Calculated properties

Measurements on CdS (greenockite, P63mc) find a bulk modulus of 60.7 GPa (single crystal, 298 K, adiabatic, constant electric field). PET-OMAD-S (machine-learned potential) gives rock-salt CdS [Fm-3m] a bulk modulus B_0 of 77 GPa.

r²SCAN predicts that PtAu [Pm-3m, #221] has a bulk modulus B_0 of 201 GPa.

PBE+D3(BJ) predicts that CdMgCl4 [C2/m, #12] has a bulk modulus B_0 of 21 GPa.

SevenNet-l3i5 (machine-learned potential) predicts that zinc silicon nitride [P3m1, #156] has a bulk modulus B_0 of 180 GPa.

PET-OMAD-S (machine-learned potential) gives Li2CrO4 [Cmcm] a bulk modulus B_0 of 54 GPa.

MACE-MPA-0 (machine-learned potential) predicts that Al2Ru [Fm-3m, #225] has a bulk modulus B_0 of 124 GPa.

MACE-MPA-0 (machine-learned potential) gives Fe3Pt4Ni5 [Pmmm, #47] a bulk modulus B_0 of 213 GPa.

PET-OMat-S (machine-learned potential) predicts that LiNiSSe [P3m1] has a bulk modulus B_0 of 60 GPa.

Experiment gives MgAl2O4 (spinel, Fd-3m) a bulk modulus of 197.9 GPa (298 K, adiabatic, from single-crystal constants). GGA-PBEsol predicts that magnesium aluminium oxide [Imma, #74] has a bulk modulus B_0 of 202 GPa.

GGA-PBE gives In2GaSb3 [I-4m2] a bulk modulus B_0 of 39 GPa.

MACE-MPA-0 (machine-learned potential) predicts that GeTiO4 [Cmmm] has a bulk modulus B_0 of 189 GPa.

PET-OMat-S+D3(BJ) (machine-learned potential) gives Al2PAs [R3m, #160] a bulk modulus B_0 of 81 GPa.

GGA-PBEsol predicts that Pb6SSe3Te2 [P3m1, #156] has a bulk modulus B_0 of 51 GPa.

PET-OMat-S (machine-learned potential) gives scandium monobismuthide [Fm-3m, #225] a bulk modulus B_0 of 57 GPa.

GGA-PBEsol gives SnSiO3 [Pm-3m, #221] a bulk modulus B_0 of 222 GPa.

Experiment gives SnO2 (P42/mnm) a bulk modulus of 203 GPa (polycrystal, ultrasonic). PET-OMAD-S (machine-learned potential) predicts that rutile SnO2 [P42/mnm] has a bulk modulus B_0 of 182 GPa.

SevenNet-l3i5 (machine-learned potential) predicts that In2GaAlO6 [R3, #146] has a bulk modulus B_0 of 162 GPa.

GGA-PBEsol predicts that Al2NP [P3m1, #156] has a bulk modulus B_0 of 117 GPa.

MACE-MPA-0 (machine-learned potential) predicts that Cd3CS [Pmmm, #47] (remark: doubtful: it relaxed to a cell whose proportions differ from the given one's by over 8%) has a bulk modulus B_0 of 56 GPa.

GGA-PBEsol gives Sr2HfPbO6 [P4/mmm, #123] a bulk modulus B_0 of 150 GPa.

SevenNet-l3i5 (machine-learned potential) gives HfNb5Ti4Si6 [Amm2] a bulk modulus B_0 of 166 GPa.

r²SCAN predicts that AZTS [I-4, #82] has a bulk modulus B_0 of 62 GPa.

PET-OMat-S (machine-learned potential) predicts that Zn3SeTe2 [C222, #21] has a bulk modulus B_0 of 52 GPa.

LDA gives Au3Mg [Pm-3m] a bulk modulus B_0 of 144 GPa.